Calculated properties

Formula, Space group, System, Functional, Remark, Result, measured
tetragonal NiPt2Mo, P4/mmm, -, HSE12s, -, density of electronic states g(E) within roughly 0.2 eV on either side of the Fermi level 0.662 states/eV per atom; average electron speed at the Fermi level 6.073 10⁵ m/s, -
ZnLi3, I4/mmm, on the lattice of ZnAl3, DFT-PBEsol, -, "ρab (phonon-limited, 300 K) 12.31 μΩ cm; c-axis resistivity due to electron-phonon scattering at 300 K 12.99 μΩ cm; total EPC strength λ 0.495; mean free path le of conduction electrons at 300 K 7.738 nm", -
orthorhombic Pt3MgO6, Cmmm, -, hybrid DFT (HSE06), -, calculated E_gap 1.3 eV, -
Sc2InAlN4, R3m, "+2.25% biaxial strain in the (0001) plane, other dimensions held", hybrid DFT (HSE06), -, calculated E_gap 2.1 eV, -
tetragonal LiIr2Zr, P4/mmm, in the unit cell of ZrIr2Zn, vdW-DF2, doubtful, average electron speed at the Fermi level 4.084 10⁵ m/s, -
monoclinic PbSnSSe, Cm, -, DFT (r2SCAN), doubtful: the gap is so narrow that the bands may be inverted, directional harmonic mean hole mass ⟨1/mh*⟩⁻¹ 0.115 m0, -
orthorhombic ZnMg2O3, Immm, -, hybrid DFT (HSE06), -, calculated E_gap 3.0 eV, -
trigonal ordered Cs0.5Rb1.5NaP, P3m1, -, DFT (r2SCAN), doubtful, directional harmonic mean hole mass ⟨1/mh*⟩⁻¹ 1.232 m0, -
orthorhombic Bi6Ca4O13, Amm2, under an applied pressure of 5 GPa, hybrid DFT (HSE06), -, calculated E_gap 2.9 eV, "Bi6Ca4O13 (Amm2) at ambient pressure: band gap = 2.82 eV (powder, diffuse reflectance)"
wurtzite AlAs, P6_3mc, -, GW (G₀W₀@HSE06), -, calculated E_gap 2.7 eV, AlAs (phase not stated): band gap = 2.2 eV (at 0 or 4 K)
rhombohedral Cu3PtCa2, R-3m, -, DFT-PBEsol, -, density of electronic states g(E) within roughly 0.2 eV on either side of the Fermi level 0.484 states/eV per atom; G_VRH 33.82 GPa; E_Hill 90.63 GPa; C11 128.7 GPa; C12 74.13 GPa; C13 70.75 GPa, -
tetragonal Cu2SrO2, I4_1/amd, -, DFT-PBEsol, -, "lowest ω_opt(Γ) (< 0 if imaginary) 51.95 cm-1; average lattice thermal conductivity at 300 K 2.262 W m⁻¹ K⁻¹; in-plane (⊥ c) lattice thermal conductivity at 300 K 2.131 W m⁻¹ K⁻¹; κL,c(300 K) 2.523 W m⁻¹ K⁻¹; average κL at 300 K (isotopically pure) 2.269 W m⁻¹ K⁻¹", -
monoclinic SnCdK2S4, C2, -, DFT-PBEsol, -, me* 0.34 m0, -
tetragonal AgSr2LiO4, P4/mmm, uniaxially strained by +3% along [001], hybrid DFT (HSE06), -, volume 14 Å^3/atom, -
hexagonal Al2PtHf6, P-62m, under an applied pressure of 8 GPa, hybrid DFT (HSE06), without LO-TO splitting, ω_max(Γ) 344 cm-1, -
tetragonal Cu2YLaO2Te2, P4mm, -, MACE-MPA-0 (machine-learned potential), -, G_VRH 26.58 GPa; E_Hill 71.14 GPa; C11 139.3 GPa; C12 45.57 GPa; C13 52.49 GPa; C33 91.37 GPa, -